FeB-type titanium monosilicide by PET-MAD (a learned potential that was trained on r2SCAN), at its own relaxed structure and not DFT's → E_f -0.80 eV atom⁻¹; vs lab value: formation enthalpy -164.6 kJ/mol (298 K)
BaSm2ZnO5 (#62) by revPBE+D3 → length of lattice vector a 12.566 Å, b 5.816 Å, cell length c 7.215 Å; vs lab value: a = 12.592, b = 5.815, c = 7.207 Å (diffraction, on the paper's own axes)